DFT results

formula & space group & case & theory & result & experiment \\
\hline
B1 Cr2 & No. 70 & +3.6% biaxial strain in the (001) plane, other dimensions held & HSE06 & computed band gap 0.00 eV & unstrained B1 Cr2 (Fddd): band gap 0 eV (a metal, no gap) \\
Zr2Co2Sn & P4/mbm & - & r²SCAN & density of states within about 0.2 eV of the Fermi level 0.744 states/eV per atom & - \\
O3 Sn1 Zr1 & No. 38 & +0.5% biaxial strain in the (010) plane & HSE06 & computed smallest direct gap 3.437 eV; hole mass (harmonic mean over directions) 0.559 m_e; energy relative to the unstrained cell 0.297 meV/atom; mean in-plane stress, positive in tension 0.927 GPa & - \\
Al5 Co1 Fe4 & No. 123 & - & BEEF-vdW & net moment 0.26 μB/atom & - \\
Ca3 Nb2 O9 Ti1 & No. 164 & - & HSE06 & volume 12.2 Å³/atom & - \\
N8 Pb3 Si3 & No. 174 & -0.8% biaxial strain in the (0001) plane & r²SCAN & computed band gap 0.40 eV & - \\
fluorite-type AuIn2 & - & +1.5% uniaxial strain along [111], other dimensions held & r²SCAN+SOC & density of states within about 0.2 eV of the Fermi level 0.335 states/eV per atom; mean Fermi velocity 11.42 10⁵ m/s; energy relative to the unstrained cell 1.217 meV/atom; uniaxial stress, positive in tension 1.387 GPa & - \\
Ga5 Ir1 U1 & No. 123 & - & SevenNet-0 (machine-learned potential) & volume 18.3 Å³/atom & volume 17.96 Å³/atom (diffraction) \\
Ga4Al3P6As & R3m & - & BEEF-vdW & computed band gap 1.58 eV & - \\
MnP-type IrSi & No. 62 & +0.5% biaxial strain in the (001) plane & TM & computed band gap 0.00 eV & - \\
Al1 Se4 Ta1 & No. 10 & - & r²SCAN+D3(BJ) & volume 23.3 Å³/atom & - \\
B2 Nb1 V1 & No. 11 & P21/m order with 40% unlike pairs & PET-OMat-S (machine-learned potential) & volume 10.4 Å³/atom & - \\